DFT-r2SCAN gives rhombohedral Hf2B2N (R-3m, no. 166) an E_f of -1.39 eV per atom. Boltzmann equation in r2SCAN gives monoclinic Ag2ZnO2 (C2/c, no. 15) an off-diagonal share of the lattice thermal conductivity at 300 K from r2SCAN Boltzmann transport of 7.00 %, a κL,max/κL,min at 300 K (r2SCAN, BTE) of 3.07, a lattice contribution to the thermal conductivity along the least conducting axis at 300 K, calculated by solving the BTE with the r²SCAN functional of 1.56 W/(m·K), a mean fractional phonon linewidth at T = 300 K from r²SCAN Boltzmann transport calculations of 2.60 % and a mean κ_lat at T = 300 K obtained by solving the phonon Boltzmann equation with r2SCAN force constants of 2.94 W/(m·K). DFT-r2SCAN gives Tl3VO4 (Imm2) an incompressibility of 27 GPa. r2SCAN+U gives La5W2O12 (C2/m) a V/N of 15.4 Å³ per atom. DFT-r2SCAN gives tetragonal InGa3N4 (P-4m2, no. 115) (temperature: 300) a lattice thermal conductivity along the most conductive direction at 300 K (BTE, r2SCAN) of 105.78 W/(m·K), an isotropic average of the lattice thermal conductivity tensor at 300 K without isotopic disorder (phonon Boltzmann equation, r2SCAN meta-GGA) of 105.94 W/(m·K), a 4-phonon to total scattering rate ratio for heat-carrying modes (phonon BTE, r2SCAN, 300 K) of 5.0 %, a phonon mean free path at which the normalized cumulative κL reaches 0.5 (BTE with r2SCAN, T = 300 K) of 161.4 nm, a κL along a at 300 K (BTE, r2SCAN) of 105.78 W/(m·K) and a b-axis lattice thermal conductivity at 300 K from the Boltzmann transport equation with r2SCAN of 105.78 W/(m·K). Experiment gives In0.25Ga0.75N (alloy, P63mc) a thermal conductivity of 2.8 W/(m K) (film, 608 nm, 295 K, time-domain thermoreflectance). DFT-PBEsol gives LiCuAs (F-43m) a shear modulus of 29 GPa and an elastic modulus of 77 GPa. DFT-r2SCAN predicts that the (150) surface of MgZr2N3 (Immm) has an electron work function of 2.18 eV. DFT-r2SCAN gives trigonal ScCu3Ga2 (P-3m1, no. 164) a V/N of 14.6 Å³ per atom. DFT-r2SCAN gives orthorhombic GdYH2O2 (Pmc21, no. 26) a density of 6.05 g/cc, an energy above the convex hull of competing phases of 5 meV/atom and a cohesive energy of the solid of 5.53 eV per atom. DFT-PBEsol predicts that NbMo3N2 (P4mm) has a computed energy gap of 0.00 eV. r2SCAN+D4 gives rhombohedral AuSbTe3 (R3m, no. 160) an E_f of -0.04 eV per atom. r2SCAN, with independent particles gives orthorhombic NbRe2B (Cmcm, no. 63) a film k at 365 nm of 3.51 and a refractive index n of the film at 365 nm of 3.82. DFT-r2SCAN predicts that the (113) surface of HgAsP (P41212) (remark: perhaps lowered by a distortion) has a surface formation energy of 0.44 J/m^2. DFT-r2SCAN predicts that cubic BaScInWO6 (F-43m, no. 216) has a V/N of 13.5 Å³ per atom. r2SCAN+rVV10 gives Hg2In4O2S5Cl2 (Pm) a shear modulus of 13 GPa and an elastic modulus of 34 GPa. DFT-r2SCAN gives hexagonal ScNbC2 (P63/mmc, no. 194) a V/N of 11.8 Å³ per atom.